Cs2YBi [Cmcm] was studied in r2SCAN, from the Fermi surface, where its average plasma frequency equals 2.25 eV.

La1 S1 Se1 [P2_1/c] was studied in HSE06, where its theoretical minimum direct energy gap equals 1.59 eV.

chalcopyrite magnesium silicon nitride [I-42d] was studied in r2SCAN+rVV10, where its shear modulus of elasticity equals 106 GPa and its modulus of elasticity equals 267 GPa. Experiment gives MgSiN2 (Pna21) a shear modulus of 113 GPa (powder) and a Young's modulus of 281 GPa (ceramic).

Ag1 Te3 [Im-3m] (wavelength: 633, thickness: 10) was studied in r2SCAN+rVV10, where its a* (CIE 1976 L*a*b*) equals -9, its b* component in CIE L*a*b* color space equals 30, its chroma √(a*² + b*²) equals 31, its solar absorptance of a flat surface equals 18 %, its visible light transmittance of a film 10 nm thick equals 54 % and its spectral width of the hyperbolic region equals 0.00 eV.

Within r2SCAN, the (212) Ir1 Si1 V6 surface [P-4m2] is found to have a γ_surf of 2.99 J/m^2.

Within r2SCAN+rVV10, Bi2 Hf1 O4 Se1 [P2_1/c] is found to have an atomic volume of 15.7 Å3/atom.

Within AMSET without the carriers' screening of phonons (r2SCAN's bands fitted to HSE06's, with spin-orbit coupling), diantimony tritelluride [P-3m1] (temperature: 600, bands: hse06, carriers: holes, doping: 19) is found to have an intrinsic hole–polar-phonon scattering rate at 600 K of 52.1 per ps and a p-type Seebeck coefficient S (10¹⁹ cm⁻³, 600 K, AMSET) of 207 uV/K.

the (104) Al3 As4 In1 surface [I-42m] was studied in r2SCAN+rVV10, where its ionization potential (IP) equals 5.53 eV.

Within Boltzmann equation in the hybrid HSE06, ceria (CeO2) [Fm-3m] (temperature: 300) is found to have an average lattice thermal conductivity at room temperature (HSE06) of 13.4 W/m-K, a lowest directional lattice thermal conductivity at room temperature from the Boltzmann transport equation with HSE06 of 13.37 W/m-K, a max-to-min anisotropy ratio of the phonon thermal conductivity at room temperature from HSE06 BTE calculations of 1.00, a mean ratio of phonon linewidth to phonon frequency at room temperature from the Boltzmann equation with HSE06 force constants of 2.40 % and a coherence fraction κC/κL at room temperature (HSE06, BTE) of 4.19 %. In the lab, it shows a thermal conductivity of 0.117 W/(cm K) (ceramic, 320.3 K, sintered, density 6.20 g/cm3).

Within PBEsol, Re2 Ti1 V1 [Fm-3m] is found to have an E_form of -0.39 eV atom⁻¹.

Within r2SCAN, SnGeBr8 [F-43m] is found to have an electronic dielectric permittivity εel (r2SCAN meta-GGA) of 3.15.

Within r2SCAN, Ba4 K2 O24 Sb2 Sn7 [P-1] is found to have a shear modulus of elasticity of 33 GPa and a modulus of elasticity of 88 GPa.

Within r2SCAN, the (112) surface of Hf3ZrNb2Al2 [Pmmm] is found to have a γ_surf of 1.97 J/m^2.

CaCdSi2As4 [I-4] was studied in r2SCAN+rVV10, where its crystallographic density Dx equals 4.37 g/cm3, its formation energy ΔEcp relative to the most competing phases equals 102 meV atom⁻¹ and its E_coh per atom equals 3.56 eV atom⁻¹.

Within vdW-DF3-opt2, B4 F2 Mg3 [P-3m1] is found to have a theoretical E_gap of 0.00 eV.

Within r2SCAN, Ba2Sr2AsPH2 [P21/m] is found to have an electronic dielectric permittivity εel (r2SCAN meta-GGA) of 6.94.

Within r2SCAN+U, Co6 Ni7 O18 Sr1 [P-1] is found to have a maximum on-site magnetic moment of 1.68 μ_B, a magnetization of 0.00 T and a min(E_non-FM) − EFM of -33 meV per magnetic atom.

Cs2 F4 H2 Sn1 [I4/mmm] was studied in r2SCAN+rVV10, where its peak separation of the ¹¹⁹Sn quadrupole doublet equals 3.45 mm/s.

Within a photodiode's simulation (drift-diffusion, with HSE06's gap and AMSET on r2SCAN's bands), BaGa2O4 [P63] is found to have a product of 3 dB bandwidth and QE of 0.00 GHz and a photodiode quantum efficiency (QE) at 266 nm of 0.00 %.

Within r2SCAN, Be1 Ir1 [Pm-3m] is found to have a K0 of 271 GPa.

Within r2SCAN, KSc4B4O2N [P-3m1] is found to have a K0 of 158 GPa.

Within r2SCAN+rVV10, Hg1 Mg1 Te2 [I-42d] is found to have a theoretical minimum direct energy gap of 1.26 eV.

Within G0W0 from PBEsol, O3 Sn1 Tl1 [Pm-3m] (start: PBEsol) is found to have a quasiparticle residue ZF at the Fermi surface in G₀W₀ starting from PBEsol of 0.57, a quasiparticle band narrowing at the Fermi energy (G₀W₀ on top of PBEsol) of -8 % and a G0W0 occupied bandwidth (PBEsol starting point) of 10.43 eV.

Ag1 La1 O6 Ti2 [R32] was studied in r2SCAN, where its E_form equals -2.96 eV atom⁻¹.